Calculated properties

Crystal; Space group; Case; measured; Theory; Remark; Calculated VBM–CBM gap [eV]
rhombohedral Ga5Al2As5Sb2; R3m, rhombohedral; -; -; HSE; -; 0.40
CsHfBr3; P63/mmc; -; -; HSE; -; 0.00
tetragonal CsRbH2; P4/mmm, tetragonal; +2.4% equibiaxial strain in (110); -; HSE06@PBE; -; 3.41
tetragonal calcium squarate (CaC4O4); I41/amd, tetragonal; -; -; B1WC; -; 5.38
triclinic W2Mo4AlGa; P-1, triclinic; ordered P-1 structure; -; HSE; -; 0.00
orthorhombic BAlPSb; I212121, orthorhombic; -; -; HSE; -; 0.84
monoclinic Hf2VS2Se4; Cm, monoclinic; -; -; r2SCAN+SOC; -; 0.00
hexagonal TaRh3; P63/mmc, hexagonal; in the unit cell of TaCo3; -; SG4; -; 0.00
Ba2BiTaO6; C2/m; -4.5% uniaxial strain along [010]; Ba2BiTaO6 (R-3): band gap = 3.2 eV (film, 40 nm, optical absorption); PBE0; -; 3.91
triclinic C11H13ClN2O; P-1, triclinic; [100] axis strained uniaxially by +1%; -; HSE06+D3; -; 4.19
PbCu3S2Se2; Fmm2; -; -; HSE; -; 0.00
cubic MoReIrGe; F-43m, cubic; in the unit cell of MoMnIrGe; -; r²SCAN; -; 0.00
rhombohedral CB4Cl6O; R3m, rhombohedral; +3% shear, axes [0001] and [11-20]; -; DD-RSH-CAM; -; 7.73
orthorhombic Hg3MgS2Se2; Cmm2, orthorhombic; -; -; B1WC; -; 0.92
cubic Cs2RbRhO6; Fm-3m, cubic; -; -; r²SCAN; -; 0.00
orthorhombic Cs2AuBi; Cmcm, orthorhombic; +3% equibiaxial strain in (100); -; DFT-LDA; -; 0.42
PdSe2; P21/c; -3% biaxial strain in the (010) plane; PdSe2 (orthorhombic, Pbca): band gap = 0.4 eV (polycrystal, thermal gap, p-type); DFT-LDA; -; 0.00
LiBrF6; R-3m; -; -; rSCAN; -; 4.25
monoclinic CuCdGaS3; Cm, monoclinic; ordered P1 structure with 57% unlike-atom pairs; -; HSE12; -; 1.90
monoclinic AuRhS2; P2/c, monoclinic; -; -; HSE; -; 1.02
orthorhombic Mn3Pt4Ni; Cmmm, orthorhombic; -; -; PBEsol+DMFT; -; 0.00
HgSnAs; C2; -; -; HSE; -; 0.00
inverse spinel magnesium orthotitanate; Imma, orthorhombic; +1.5% equibiaxial strain in (001); -; B3LYP; -; 4.57
hexagonal In3AuAl3Ge2; P-62m, hexagonal; +2.4% equibiaxial strain in (10-10); -; HSE; -; 0.00
orthorhombic HfSeTe; Immm, orthorhombic; 4.5 GPa; -; HISS; doubtful; 0.86
rhombohedral Ba2AgAl; R3m, rhombohedral; -; -; r²SCAN; -; 0.00
orthorhombic HfRh5; Cmmm, orthorhombic; +1.5% equibiaxial strain in (100); -; MS-PBEl; -; 0.00
TiNiCu4Al2; Pmmm; +2% biaxial strain in the (010) plane; -; optB86b-vdW; -; 0.00
BaSn5; P6/mmm; -; band gap = 0 eV (hP6-BaSn5 type, a metal, no gap); HISS; -; 0.00
beta-diniobium carbide; -; -; NbC0.5 (alloy, orthorhombic): band gap = 0 eV (a metal, no gap); HSE; -; 0.00
tetragonal CaPtPdGe2; I-4m2, tetragonal; -; -; DFT-LDA; -; 0.00
rhombohedral IrRu6; R-3m, rhombohedral; -; -; GGA-PBEsol; -; 0.00